Simulation summary

With PBE, we obtain for fcc nickel (remark: doubtful) an elastic constant C11 of 281.6 GPa. When it is measured, the C11 is 250.8 GPa (10 MHz pulse-echo).